DFT results

LAK run on hexagonal Ti₂Se (space group P6₃/mmc), biaxial ε_∥ = -1.2%, (0001) plane finished: density of states within about 0.2 eV of the Fermi level = 0.609 states/eV per atom, energy relative to the unstrained cell = 2.573 meV/atom, mean in-plane stress, positive in tension = -2.309 GPa
r²SCAN run on orthorhombic MoW₂C₂Si (space group Amm2) finished: density of states within about 0.2 eV of the Fermi level = 0.393 states/eV per atom, Drude plasma energy (mean over directions) = 3.516 eV, resistivity times mean free path, ρλ (mean over directions) = 16.97 10⁻¹⁶ Ω m²
PBEsol run on tetragonal Al₂Co₃Ti (space group P4/mmm) finished: density of states within about 0.2 eV of the Fermi level = 0.604 states/eV per atom, spin polarisation near the Fermi level = 17.80 %, largest spin moment on one atom = 0.377 μB
PBEsol run on rhombohedral In₂Ga₂AsSb₃ (space group R3m) finished: density of states within about 0.2 eV of the Fermi level = 0.075 states/eV per atom
LDA run on orthorhombic InTa₃ (space group Cmmm) finished: density of states within about 0.2 eV of the Fermi level = 0.929 states/eV per atom, mean Fermi velocity = 4.114 10⁵ m/s
rSCAN run on trigonal NiPt₂Si₆ (space group P3̄m1) finished: density of states within about 0.2 eV of the Fermi level = 0.276 states/eV per atom
PBEsol run on monoclinic Sc₄GeSe₂Te (space group P2/m) finished: density of states within about 0.2 eV of the Fermi level = 0.409 states/eV per atom, shear modulus (Hill average) = 48.75 GPa, Young's modulus (Hill average) = 121.7 GPa, Poisson's ratio (Hill average) = 0.248, longitudinal speed of sound in a polycrystal = 5.237 km/s, transverse speed of sound in a polycrystal = 3.033 km/s
HISS run on delta-AuSn (space group P63/mmc), +1% uniaxial strain along [1-100] finished: density of states within about 0.2 eV of the Fermi level = 0.301 states/eV per atom, mean Fermi velocity = 11.97 10⁵ m/s, energy relative to the unstrained cell = -0.109 meV/atom, uniaxial stress, positive in tension = 0.151 GPa
r2SCAN+SOC run on TiTaNbIr (space group F-43m), -1% biaxial strain in the (001) plane finished: density of states within about 0.2 eV of the Fermi level = 0.712 states/eV per atom, mean Fermi velocity = 3.657 10⁵ m/s, energy relative to the unstrained cell = 3.762 meV/atom, mean in-plane stress, positive in tension = -3.806 GPa
EV93 run on monoclinic FeMn₂CrTi₂ (space group C2/m) (remark: doubtful) finished: density of states within about 0.2 eV of the Fermi level = 0.793 states/eV per atom, spin polarisation near the Fermi level = 9.87 %, largest spin moment on one atom = 1.875 μB
r²SCAN run on fcc Ir (space group Fm-3m) finished: density of states within about 0.2 eV of the Fermi level = 0.884 states/eV per atom, mean Fermi velocity = 8.154 10⁵ m/s, shear modulus (Hill average) = 237.2 GPa, Young's modulus (Hill average) = 589.0 GPa, elastic constant C11 = 631.9 GPa, elastic constant C12 = 253.2 GPa [measured: shear modulus = 210 GPa (fcc, 293 K), Young's modulus = 517 GPa (fcc, 293 K, static), C11 = 600 GPa (fcc, 298 K, adiabatic), C12 = 242 GPa (single crystal, 300 K)]
TM run on cubic YSr₃O (space group Pm3̄m) finished: density of states within about 0.2 eV of the Fermi level = 1.173 states/eV per atom